compound & symmetry & case & measured & method & volume [Å³/atom] \\
\hline
cubic Cs$_2$LiInCl$_6$ & Fm$\bar{3}$m & under 1 GPa & Cs2LiInCl6 (R-3m) at ambient pressure: volume = 28.02 Å³/atom (diffraction) & HSE06 & 27.0 \\
AuI & Cmme & - & AuI (P42/ncm): volume = 32.48 Å³/atom (diffraction) & HSE06+D3(BJ) & 31.1 \\
WAg3 & Pmmm & - & - & PBEsol & 16.3 \\
Ti4Zn & I4/mmm & -2.4% biaxial strain in the (100) plane & - & AM05 & 15.6 \\